Computed values

PBE0@PBE run on ordered LiTa0.5Nb0.5O3 [P4/mmm] finished: theoretical direct gap Eg,dir = 4.539 eV
DFT (PBE) run on YMnSe3 [P63/mmc] finished: V/N = 25.8 Å3/atom
DFT-LDA run on GeTaVS6, atomically thin sheet finished: E_vac − E_CBM = 5.57 eV
DFT (PBEsol) run on ordered Hf0.8Zr0.2S0.4Se1.6 [P-3m1], pressure: 1.5 GPa (remark: doubtful: the gap is so narrow that the bands may be crossed or inverted) finished: theoretical direct gap Eg,dir = 1.049 eV
DFT (PBEsol) run on HAlO2, sheet, +2.4% uniaxial strain in its plane, at right angles to a shortest lattice vector finished: a = 2.876 angstrom, lattice parameter b = 3.763 angstrom, thickness between the outermost atoms = 5.258 angstrom, first-shell O bond distance (max.) = 1.956 angstrom, transverse in-plane strain ε_trans = -0.493 %
DFT (PBEsol) run on WRuO5 [Amm2], -1.5% (100) biaxial strain finished: D(EF) = 0.257 states/eV per atom, average in-plane stress (tensile positive) = -8.873 GPa
DFT (PBEsol) run on ordered CuInS1.5Se0.5 [C2], -0.5% [010] uniaxial strain finished: softest optical mode frequency at q = 0 (negative if unstable) = 66.37 cm⁻¹
PBE0@PBE run on InSe, atomically thin sheet, +2.4% in-plane uniaxial strain perpendicular to the shortest lattice vector, other dimensions fixed finished: theoretical electronic band gap = 2.53 eV
PBE+D3(BJ) run on CrI2 [P21], +3% (010) biaxial strain finished: total magnetic moment per atom = 0.00 Bohr magnetons per atom
r2SCAN+rVV10 run on WRuN2 [P4/mmm], using the ZrWN2 cell parameters finished: average DOS within approximately ±0.2 eV of the Fermi level = 0.881 states/eV per atom, mean carrier speed at the Fermi energy = 3.303 10⁵ m/s
GFN1-xTB (tight binding) run on alpha-Si3N4, -2.4% (10-10) biaxial strain finished: V/N = 11.1 Å3/atom; vs measured: unstrained Si3N4 (P31c): volume 10.49 Å³/atom (diffraction)
PBE+D3(BJ) run on ordered WS1.75Te0.25 [Cm], +1.6% [100] uniaxial strain finished: theoretical electronic band gap = 0.89 eV
PET-OMat-S (machine-learned potential) run on double perovskite MoFeBa2O6 [Fm-3m], -0.75% [111] uniaxial strain finished: elastic strain energy = 0.408 meV/atom, uniaxial stress (+ tensile, − compressive) = -1.241 GPa
PBE0@PBE run on NbBiLi2O6 [R3], (0001) plane strained biaxially by -1.5%, remaining dimensions unchanged finished: theoretical direct gap Eg,dir = 4.090 eV
Stillinger-Weber (force field) run on HgZnSe2 [P3m1] finished: V/N = 25.3 Å3/atom
revPBE run on CdCa2Ge [Fmmm] finished: average DOS within approximately ±0.2 eV of the Fermi level = 0.339 states/eV per atom